Formula & Symmetry & Method & Remark & Result & measured \\
\hline
InSiSe₃ & P3̄1m, No. 162 & HSE & - & calculated Eg (direct) 2.11 eV & - \\
CdAu2GeS4 & Pna21 & HSE & - & calculated Eg (direct) 2.92 eV & - \\
half-Heusler ZrIrAs & F-43m & HSE & - & calculated Eg (direct) 1.06 eV & - \\
YCuTe₂ & P2/m, No. 10 & HSE & - & calculated Eg (direct) 1.16 eV & - \\
BaHoAgSe₃ & Cmcm, No. 63 & HSE & 4f levels left out & calculated Eg (direct) 2.35 eV; calculated energy gap including spin-orbit interaction 1.93 eV & - \\
InGaS₃ & P6₁, No. 169 & r2SCANh & - & calculated Eg (direct) 3.27 eV; calculated energy gap including spin-orbit interaction 3.25 eV; ρ_calc 3.91 g/cm³; signed distance to the hull of all other phases (positive above) -9 meV atom⁻¹ & band gap = 2.73 eV (imaging spectroscopic ellipsometry) \\
monazite-type calcium selenate & P2₁/c, No. 14 & HSE & - & calculated Eg (direct) 5.85 eV & - \\
CuAu₂PO₄ & P1, No. 1 & HSE & - & calculated Eg (direct) 1.77 eV; calculated energy gap including spin-orbit interaction 1.40 eV; ρ_calc 7.57 g/cm³; signed distance to the hull of all other phases (positive above) 266 meV atom⁻¹ & - \\
HgCd₄S₅ & I4̄m2, No. 119 & HSE & - & calculated Eg (direct) 1.68 eV & - \\
tricalcium arsenate & P2₁/c, No. 14 & HSE & - & calculated Eg (direct) 5.59 eV & - \\
Cu₃TaSe₃S & R3m, No. 160 & HSE & - & calculated Eg (direct) 3.10 eV; calculated energy gap including spin-orbit interaction 2.47 eV & - \\
zirconium germanate & Cmmm, No. 65 & HSE & - & calculated Eg (direct) 3.07 eV & - \\
Li₂SnTeO₆ & Pnn2, No. 34 & HSE & - & calculated Eg (direct) 4.28 eV; calculated energy gap including spin-orbit interaction 4.28 eV & band gap = 4.0 eV \\
LaCO & C2/m, No. 12 & HSE & - & calculated Eg (direct) 4.49 eV; ρ_calc 5.38 g/cm³; signed distance to the hull of all other phases (positive above) 46 meV atom⁻¹ & - \\
MgHgCd₂S₄ & I4̄2m, No. 121 & r2SCANh & - & calculated Eg (direct) 2.20 eV; calculated energy gap including spin-orbit interaction 2.19 eV; ρ_calc 4.86 g/cm³; signed distance to the hull of all other phases (positive above) 18 meV atom⁻¹ & - \\
LiCuIn₂Te₄ & I4̄, No. 82 & HSE06+D3 & - & calculated Eg (direct) 1.79 eV; ρ_calc 5.65 g/cm³; signed distance to the hull of all other phases (positive above) 5 meV atom⁻¹ & - \\